DFT results

A two-dimensional (2D) nanosheet of ordered InSe<sub>0.75</sub>S<sub>0.25</sub> (Cm) (thickness 1 layer) was studied in PBE+D3(BJ) (remark: doubtful), where its ionization energy equals 6.0 eV. A (101)-oriented film of platinum(II) sulfide (PtS) (thickness ≈ 9 Å) was studied in SCAN, where its ionization energy equals 5.6 eV. The (11-20) surface of Cd5S3Se2 (R3m) (8.5 Å film) was studied in MS2, where its ionization energy equals 6.1 eV. A (001) film of TiO2 (about 9 Å thick) was studied in RPBE, where its ionization energy equals 6.4 eV. Within HSE06@PBE, the (010) surface of Ta2O5 (Cmmm) (19.5 Å film) is found to have an ionization energy of 6.8 eV. The (110) face of chalcopyrite silver aluminum telluride (film thickness 8.8 Å) was studied in PBEsol+D3(BJ), where its ionization energy equals 5.2 eV. Within r²SCAN+rVV10, the (0001) face of ordered Si<sub>0.5</sub>Sn<sub>0.5</sub> (P-6m2) (14.1 Å layer with hydrogen surface passivation) is found to have an ionization energy of 4.6 eV. Within RPBE+D3, the (11-20) surface of wurtzite GaP (P63mc) (3.8 Å film) is found to have an ionization energy of 5.6 eV. In the lab, GaP (F-43m) shows an ionisation energy of 5.86 eV. Within PBE+D3(BJ), a sheet of LiOH (P4/nmm) (3 layers) is found to have an ionization energy of 4.9 eV. The (010) surface of HfZrO4 (Pmmn) (3.6 Å film) was studied in LAK, where its ionization energy equals 6.5 eV. A two-dimensional (2D) nanosheet of tungsten disulfide (WS<sub>2</sub>) was studied in r²SCAN, where its ionization energy equals 5.9 eV. The (11-20) surface of In2Ga2AlP5 (R3m) (6.0 Å film) was studied in GGA-PBEsol, where its ionization energy equals 5.4 eV. Within r²SCAN, the (11-20) face of KO<sub>3</sub>Br (R3m) (film thickness 15.1 Å) is found to have an ionization energy of 6.7 eV. Within PBE0@PBE, the (001) face of Hg<sub>2</sub>P<sub>3</sub>Cl (C2/c) (film thickness 11.2 Å) is found to have an ionization energy of 5.7 eV. The (11-20) face of greenockite (cadmium sulfide) (film thickness 4.1 Å) was studied in r²SCAN, where its ionization energy equals 6.4 eV. In the lab, CdS (P63mc) shows an ionisation energy of 7.26 eV (photoemission). The (100) face of lead cadmium sulfide PbCd<sub>2</sub>S<sub>3</sub> (Imm2) (film thickness 4.2 Å) was studied in GGA-PBE, where its ionization energy equals 5.5 eV. A sheet of SnZnSSe (R3m) (2 layers) was studied in rev-vdW-DF2 (remark: doubtful), where its ionization energy equals 5.4 eV. The (110) surface of Cs2SnBr2I4 (Imm2) (6.9 Å film) was studied in RPBE, where its ionization energy equals 5.8 eV. Within HSE06@PBE, a (110)-oriented film of barium sulfide (BaS) (thickness of about 11 Å, with substitution of the outermost Ba by Sr) is found to have an ionization energy of 4.8 eV. A (100)-oriented film of ZnLaSbO (thickness ≈ 8 Å, indices referred to the ordered cell, As substituted for the outermost Sb) was studied in GGA-PBEsol, where its ionization energy equals 2.9 eV. A two-dimensional (2D) nanosheet of Ga<sub>10</sub>InAlTe<sub>10</sub>Se<sub>2</sub> was studied in GGA-PBEsol (remark: doubtful), where its ionization energy equals 5.3 eV. The (10-10) face of indium nitride (InN) (film thickness 9.3 Å) was studied in GGA-PBE, where its ionization energy equals 5.1 eV. Within PBEsol+D3, a two-dimensional (2D) nanosheet of BiSbI<sub>6</sub> (R3) (3L) is found to have an ionization energy of 5.9 eV. Within GGA-PBEsol, the (010) face of Si<sub>3</sub>GeSn<sub>2</sub> (Imm2) (8.3 Å layer with hydrogen surface passivation) is found to have an ionization energy of 4.4 eV.